Calculated properties

HSE06+D3(BJ) predicts that Ag2BrI3 (space group Pm) (remark: doubtful: it relaxed to a cell whose proportions differ from the given one's by over 8%) has a density of states within about 0.4 eV of the Fermi level of 0.396 states/eV per atom.
DFT (PBEsol) predicts that W2GeSi3 (space group Cm) has a longitudinal speed of sound in a polycrystal of 6.685 km/s, a transverse speed of sound in a polycrystal of 4.216 km/s and an elastic Debye temperature of 576.7 K.
PBE0 predicts that ScGa2AlN4 (space group P-42m) (-2.4% (100) biaxial strain, out-of-plane dimension fixed) has a calculated smallest direct gap of 5.172 eV.
HSE06 hybrid DFT predicts that Ga3AlAsSb3 (space group Pmm2) has a calculated band gap of 0.9 eV.
PBEsol+D3(BJ) gives NaCl-type SrO (remark: without LO-TO splitting) a top optical phonon of 226 cm-1. In experiments on it, the highest zone-centre phonon is 227 cm⁻¹ (infrared dielectric response).
PET-OMAD-S (machine-learned potential) gives TlInS (space group Cmcm) ((001)-plane biaxial strain: -1.6%) a lowest optical phonon at the zone centre (negative if imaginary) of 23.48 cm⁻¹.
PBEsol+D3(BJ) predicts that Ca2OS (space group R-3m) has a calculated band gap of 2.2 eV.
HSE06 hybrid DFT predicts that Mg4Cd2TeSe5 (space group P1) has a calculated band gap of 2.7 eV.
mBEEF gives LaMnSi3 (space group I4mm) a density of states within about 0.2 eV of the Fermi level of 0.600 states/eV per atom.
DFT (PBEsol) predicts that SrCaWMoO8 (space group I-4) (remark: doubtful) has a hole mass (harmonic mean over directions) of 2.286 m_e.
HSE06 hybrid DFT gives CaPd2AgZn2 (space group P-3m1) a lowest optical phonon at the zone centre (negative if imaginary) of 66.61 cm⁻¹.
optB88-vdW predicts that Mo7Ir (space group Pm-3) (in the unit cell of Ta7Ir) (remark: doubtful) has a density of states within about 0.2 eV of the Fermi level of 0.879 states/eV per atom.
SCAN+rVV10 gives Ba4Cl3FAt4 (space group I-42m) a hole mass (harmonic mean over directions) of 0.853 m_e.
BLYP predicts that ScAl5N6 (space group P-4m2) has a calculated band gap of 2.9 eV.
r2SCAN meta-GGA gives Ca2La2O2S3 (space group C2/m) a density of 3.828 g/cm³, a mean distance to the nearest neighbour of 2.429 Å, a lattice constant a of 13.58 Å, a lattice constant b of 4.026 Å, a lattice constant c of 9.870 Å and a β of the conventional cell of 128.6 °.
DFT (PBEsol) predicts that HgZn4Te4S (space group I-4) has a volume of 27 Å³/atom.
r2SCAN meta-GGA gives KCuSe (space group Cmcm) (in the unit cell of KCuS) a lowest optical phonon at the zone centre (negative if imaginary) of 31.75 cm⁻¹, a mean electronic relative permittivity of 3.982 and a long-wavelength refractive index (mean over directions) of 1.995.
DFT-LDA gives Sr2BaPbS4 (space group P2/m) an energy of formation of -2.0 eV/atom.
HSE06 hybrid DFT predicts that Ag2Cu3Zn (space group P4/mmm) (remark: without LO-TO splitting) has a top optical phonon of 198 cm-1.
SCAN gives KMgVO4 (space group Cmcm) (remark: doubtful: it includes the strain energy of another functional's geometry) an energy of formation of -2.7 eV/atom.
r2SCAN meta-GGA gives Sc3In2N5 (space group Immm) a bulk modulus of 201 GPa.
MACE-MPA-0 (machine-learned potential) gives MgIn3 (space group Fmmm) (remark: doubtful) a highest zone-centre vibration of the computed cell of 164.3 cm⁻¹.
HSE06 hybrid DFT gives YCr2SiP (space group I4mm) (remark: not the ground state) a calculated band gap of 0.0 eV.
r2SCAN meta-GGA predicts that Mg4LiAg2 (space group R-3m) has a density of states within about 0.2 eV of the Fermi level of 0.352 states/eV per atom.